CeB6 (Pm-3m) | PBE+D3 | incompressibility: 176 GPa [experiment: bulk modulus = 168 GPa (CsCl-type)]
YNi2B2C (I4/mmm) | PBE+D3 | E_f: -0.54 eV per atom
PdCrO2 (R-3m) | revTPSS | atomic volume: 11.0 Å3/atom
Nd10OSe14 (I4_1/acd) | r²SCAN+rVV10 | E_f: -2.32 eV per atom
Cu6Sn5 (C2/c) | r²SCAN+D4 | E_f: 0.01 eV per atom [experiment: formation enthalpy = -77.4 kJ/mol, or -0.07293 eV/atom (η', 298 K)]
KSi2P3 (C2/c) | DFT-PBEsol | E_f: -0.36 eV per atom
EuPd2Si2 (I4/mmm) | DFT-PBEsol (remark: the same as without the splitting, since it is a metal in PBEsol) | highest zone-center phonon frequency with LO-TO splitting: 374 cm^-1
Ti3GeC2 (P6_3/mmc) | MS2 | E_f: -0.92 eV per atom
chalcopyrite ZnSnAs2, on the r2SCAN+rVV10 structure | DFT-HSE06 | calculated E_g: 0.76 eV [experiment: band gap = 0.7 eV]
langbeinite-type Tl2Cd2(SO4)3 | MS2 | calculated E_g: 4.70 eV
Li2O (Fm-3m) | optB86b-vdW | elastic constant C33: 206 GPa | elastic constant C44: 59.9 GPa | elastic constant C66: 59.9 GPa [experiment: C44 = 59 GPa (300 K, inelastic neutron scattering)]
In(OH)3 (R-3) | r²SCANh | calculated smallest direct band-gap energy E_g,dir: 4.60 eV [experiment: In(OH)3 (Im-3): band gap = 5.17 eV]
corundum-type V2O3 (R-3c) | AM05 | elastic constant C33: 428 GPa | elastic constant C44: 164 GPa | elastic constant C66: 101 GPa [experiment: C33 = 336 GPa (high-temperature metallic phase, 273 K), C44 = 80 GPa (high-temperature metallic phase, 273 K)]
ZrSeS (P3m1) | B3LYP (remark: it relaxed far from the starting structure) | calculated smallest direct band-gap energy E_g,dir: 2.44 eV
ferroelectric LiTaO3 | DFT-PBE | atomic volume: 10.8 Å3/atom [experiment: volume = 10.56 Å³/atom (diffraction)]
LuNiSi3 (Cmmm) | HSEsol | lattice constant a: 3.850 angstrom | b-axis lattice constant: 20.643 angstrom | length of lattice vector c: 3.852 angstrom
ZnB12O14(OH)10 (P2_1/c) | optB88-vdW | lattice constant a: 11.532 angstrom | b-axis lattice constant: 8.573 angstrom | length of lattice vector c: 8.695 angstrom | crystallographic angle β: 102.68 deg
L12 TaRh3 (Pm-3m) | r²SCAN+D3 | atomic volume: 14.2 Å3/atom [experiment: volume = 14.38 Å³/atom (diffraction)]
α-GeS | MS2 | E_f: -0.24 eV per atom [experiment: formation enthalpy = -69 kJ/mol, or -0.358 eV/atom (orthorhombic)]
MgCu2-type CaAl2 | r²SCAN0 | lattice constant a: 7.997 angstrom [experiment: a = 8.04 Å (C15 (Cu2Mg type), diffraction)]
beta-GeS2 | r²SCAN-L | atomic volume: 27.7 Å3/atom [experiment: volume = 25.78 Å³/atom (diffraction)]
sillenite Bi12TiO20 | r²SCANh | incompressibility: 63 GPa
B2 ScPd | DFT-r2SCAN | atomic volume: 17.9 Å3/atom [experiment: volume = 17.69 Å³/atom (diffraction)]
B1 CaS | r²SCAN0 (remark: without LO-TO splitting) | highest Γ-point phonon frequency: 232 cm^-1 [experiment: highest zone-centre phonon = 229 cm⁻¹ (single crystal, infrared reflection)]
β-HfB2O5 | DFT-HSE06 | calculated E_g: 6.30 eV
ZrAu2 (I4/mmm) | DFT-r2SCAN | atomic volume: 18.8 Å3/atom
hercynite (FeAl2O4) | PBE0 | calculated E_g: 4.19 eV
monteponite (CdO) | revPBE (remark: without LO-TO splitting) | highest Γ-point phonon frequency: 213 cm^-1 [experiment: highest zone-centre phonon = 262 cm⁻¹ (rocksalt, infrared measurements)]
rock-salt ScN | vdW-DF-cx | E_f: -2.15 eV per atom [experiment: formation enthalpy = -75 kcal/mol, or -1.63 eV/atom (298 K)]
hcp Er | DFT-r2SCAN | elastic constant C33: 88.7 GPa | elastic constant C44: 31.4 GPa | elastic constant C66: 29.9 GPa [experiment: C33 = 84.32 GPa (hcp, 300 K, adiabatic), C44 = 27.53 GPa (hcp, 300 K)]
Eu3Sb4S9 (Pnma) | DFT-r2SCAN | atomic volume: 24.6 Å3/atom [experiment: volume = 24.77 Å³/atom (diffraction)]
tetragonal BiOCl | optB86b-vdW | lattice constant a: 3.909 angstrom | length of lattice vector c: 7.373 angstrom [experiment: a = 3.891, c = 7.369 Å (tetragonal)]